First-principles data

[SevenNet-l3i5 (machine-learned potential)] tetragonal NaMn2InS4 (space group I-42m) (remark: without LO-TO splitting): highest optical phonon frequency at Γ = 294 cm-1
[PBEsol] delafossite CuInO2, +1.6% (11-20) biaxial strain: volume = 14 A^3/atom [measured: unstrained CuInO2 (R-3m): volume 13.60 Å³/atom (diffraction)]
[LDA] rhombohedral PtCu6Al (space group R-3m): ΔH_f = -0.1 eV per atom
[PBE+D3(BJ)] Zr2S2SeTe (space group P3m1): crystal density = 5.276 g/cc, mean NN distance = 2.665 Å, a-axis lattice constant = 3.608 Å, mean bond length between the Zr site and its 6 nearest neighbours = 2.689 Å
[WC] CrPCl, sheet, +1% uniaxial strain in its plane, at right angles to a shortest lattice vector: magnetization M = 0.7 μB per atom
[MS2] rhombohedral MgCdSn2O6 (space group R3), external pressure of 8 GPa: m_h* (harmonic average over directions) = 2.159 m_e
[r²SCAN] BaPbO3 (space group Imma), -1.5% uniaxial strain along [100], other dimensions held: energy relative to the unstrained structure = 2.651 meV/atom, applied uniaxial stress (σ > 0 for tension) = -3.178 GPa
[PBEsol] chalcopyrite CdSiAs2 (remark: without LO-TO splitting): highest optical phonon frequency at Γ = 381 cm-1
[GFN1-xTB (tight binding)] SiC3 (space group P-4m2): calculated energy band gap = 2.0 eV
[MACE-MPA-0 (machine-learned potential)] trigonal SnGeSi4 (space group P3m1), uniaxially strained by -1.5% along [1-100]: energy relative to the unstrained structure = 1.519 meV/atom, applied uniaxial stress (σ > 0 for tension) = -1.384 GPa
[rev-vdW-DF2] RuO4 (space group C2/c), +1.6% uniaxial strain along [001] (remark: doubtful): m_h* (harmonic average over directions) = 4.580 m_e
[MACE-MPA-0 (machine-learned potential)] Al2SiO5 (space group C2/c): ΔE (vs. P-1 phase) = 85.10 meV/atom
[LDA] orthorhombic SiGe (space group Pmm2), +3% equibiaxial strain in (001), other strain components zero (remark: without LO-TO splitting): highest optical phonon frequency at Γ = 444 cm-1 [measured: Si0.5Ge0.5 (diamond-type random alloy, Fd-3m): highest zone-centre phonon 490 cm⁻¹ (film, 300 K, Raman scattering)]
[r²SCAN+rVV10] orthorhombic AgAlTe2 (space group Amm2): D(E) averaged from about 0.2 eV below to about 0.2 eV above E_F = 0.220 states/eV per atom, mean Fermi velocity ⟨v_F⟩ = 9.462 10⁵ m/s
[HSE06@PBE] wurtzite H4NF: calculated energy band gap = 8.1 eV
[WC+U] monoclinic MgNiO2 (space group C2/m), +1.5% (001) biaxial strain: maximum spin magnetic moment on a single atom = 1.801 μ_B
[PBEsol] kesterite Cu2ZnSnSe4 (space group I-4), +2% biaxial strain in the (001) plane: energy relative to the unstrained structure = 3.255 meV/atom, mean biaxial stress (tension positive) = 1.207 GPa
[PBEsol] orthorhombic HfSiO4 (space group Cmmm): electron band mass = 0.52 m_e
[LDA] ZrWC (space group Pm) (remark: doubtful: it includes the strain energy of another functional's geometry): total energy with respect to the Ima2-ordered phase = -20.80 meV/atom
[PET-MAD-S 1.6 (machine-learned potential)] WGeO4 (space group Cmmm) (remark: without LO-TO splitting): highest optical phonon frequency at Γ = 790 cm-1
[r²SCAN] tetragonal NbTiN2 (space group P4/mmm): volume = 10 A^3/atom
[WC] cubic Mg4ZrSnO8 (space group F-43m): calculated energy band gap = 2.6 eV
[PW91] BaAg2O2 (space group I41/amd), +1% biaxial strain in the (110) plane, other dimensions held: energy relative to the unstrained structure = 2.003 meV/atom, mean biaxial stress (tension positive) = 1.609 GPa
[PBE] Zn5HgSe2Te4 (space group P3m1): B_0 = 44 GPa